Benchmark for SnF4 (I4/mmm)

Volume: calculated: r2SCAN+D4 12.87 Å³/atom; DFT (LDA) 12.2 Å³/atom; DFT-HSE06 14.02 Å³/atom; DFT-r2SCAN 13.08 Å³/atom; rVV10 13.46 Å³/atom; BEEF-vdW 14.88 Å³/atom; r2SCAN+rVV10 12.66 Å³/atom; DFT-PBEsol 13.77 Å³/atom; PET-OMAD-S+D3(BJ) (machine-learned potential) 13.14 Å³/atom; SCAN 12.9 Å³/atom; r2SCAN+D3 12.86 Å³/atom; PBE0 14.01 Å³/atom; MACE-MPA-0 (a learned potential that was trained on PBE), at its own relaxed structure and not DFT's 15.15 Å³/atom; DFT-PBE 15.26 Å³/atom | experiment: 13.01 Å³/atom (diffraction)
Lattice constant c: calculated: PBE+D3(BJ) 8.052 Å; DFT-PBE 8.81 Å; DFT-PBEsol 8.174 Å; rVV10 7.835 Å; PBE0 8.367 Å; B3LYP 8.511 Å; HSE06+D3 7.949 Å; optB86b-vdW 7.904 Å; DFT-r2SCAN 7.867 Å; BLYP 9.581 Å; DFT-HSE06 8.372 Å; OFR2 7.832 Å; DFT (LDA) 7.567 Å; r2SCAN0 7.825 Å | experiment: 7.93 Å (SnF4 type)
Density: calculated: PBE+D3(BJ) 4.667 g/cm³; DFT-PBE 4.24 g/cm³; DFT-r2SCAN 4.94 g/cm³; r2SCAN+D3(BJ) 5.062 g/cm³; r2SCAN+rVV10 5.11 g/cm³; optB86b-vdW 4.83 g/cm³ | experiment: 4.78 g/cm³ (tetragonal, 298 K); 4.75 g/cm³; 4.975 g/cm³